We ran vdW-DF-C09 on YIr2Si2 [P4/nmm] and found that its calculated band gap is 0.00 eV. In experiments on it, the band gap is 0 eV (a metal, no gap).